Calculated properties

Compound, Symmetry, System, expt., Functional, Remark, Result
β-BaCu2S2, -, -, BaCu2S2 (Pnma): volume = 19.67 Å³/atom (diffraction), vdW-DF-cx, -, cell volume per atom 18.8 Å^3/atom
Ti2CrCN2, Fmm2, at 8 GPa, -, PET-OMat-S (machine-learned potential), -, cell volume per atom 9.2 Å^3/atom
UPO, #129, -, -, DFT-r2SCAN, -, cell volume per atom 15.3 Å^3/atom
ZrNiGe4, #123, -1% (001) biaxial strain, -, MACE-MPA-0 (machine-learned potential), doubtful: it relaxed to a cell whose proportions differ from the given one's by over 8%, E_strained − E_unstrained 0.789 meV per atom; average in-plane stress (σ_xx + σ_yy)/2 (tensile > 0) -0.663 GPa